Q: What does r2SCAN meta-GGA give for the (100) facet of tetragonal AlNaGe in P4/nmm, No. 129 (film 8.3 angstroms in thickness)?
A: The specific surface energy is 0.65 J m-2.

Task: estimate the WC result for substitutional tin on the germanium site (4-fold site) in tetragonal RhLaGe3 in I4mm, No. 107 (on 1 of 15 sublattice sites).
Answer: electronic DOS in a window of about ±0.4 eV centered on the Fermi energy 0.325 states/eV per atom

Task: estimate the DFT (PBEsol) result for P substituting for O (next to 1 Co, 1 Pt and 2 Zn) in Pt2ZnCoO4 in P2/m (1 in 16).
Answer: lattice constant a 5.093 Å, unit-cell parameter b 2.822 Å, unit cell dimension c 6.319 Å, average distance from the dopant site to its 4 nearest neighbors 2.169 Å and change in average atomic volume 2.866 %

Task: estimate the DFT-LDA result for substitutional aluminum on the mercury site in rhombohedral ordered Mg0.5Hg0.5S in R3m, No. 160 (in-plane biaxial strain of +1.5%, (0001) orientation (pseudocubic {111}), 1-in-7 substitution).
Answer: computed maximum bandgap in the neighbourhood of the Fermi energy 0.692 eV and computed E_LUMO − E_HOMO 0.000 eV

Task: estimate the HSE06@PBE result for the (010) facet of monoclinic Ga2Se3 (film 11.7 angstroms in thickness).
Answer: electron affinity χ 3.78 eV

Task: estimate the PBE+U result for the (110) facet of tetragonal ordered Mg0.5Zn0.5O in P4/mmm, No. 123 (film 12.6 angstroms in thickness).
Answer: ionization potential (IP) 4.61 eV

Q: What does DFT (PBEsol) give for a neutral missing tungsten atom (next to 6 S) in a sheet of W3S5Te (calculated in a cell of 27 atoms)?
A: The separation of the outermost nuclei along the surface normal is 3.625 Å, the average outward displacement of the defect's nearest neighbors is 0.005 Å and the max. displacement of host atoms is 0.232 Å.

Task: estimate the optB88-vdW result for In substituting for Sn in Pb2SnTiO6 in P4mm (1 in 4) (remark: doubtful: it relaxed to a cell whose proportions differ from the given one's by over 8%).
Answer: computed maximum bandgap in the neighbourhood of the Fermi energy 1.953 eV and computed E_LUMO − E_HOMO 0.000 eV

Q: What does r2SCANh give for orthorhombic ordered YSc1.5Al0.5InN4 in Pmm2, No. 25?
A: The computed VBM–CBM gap is 1.97 eV.

In experiments on bulk AgCl (Fm-3m), the smallest direct gap is 5.1 eV (roughly, at an unstated temperature, from the absorption edge).
Q: What does DFT (PBEsol) give for the (110) facet of rock-salt AgCl in Fm-3m, No. 225 (film 3.8 angstroms in thickness)?
A: The computed minimum vertical band gap is 1.723 eV.

When SiO2 (phase not stated) is measured, the electron affinity is 0.9 eV.
Q: What does DFT (PBEsol) give for the (110) facet of stishovite (SiO2) (film 8.9 angstroms in thickness)?
A: The electron affinity χ is 4.30 eV.

Task: estimate the MEAM (force field) result for the (010) facet of monoclinic Cu2Pt in P21/m, No. 11 (film 6.8 angstroms in thickness).
Answer: specific surface energy 1.76 J m-2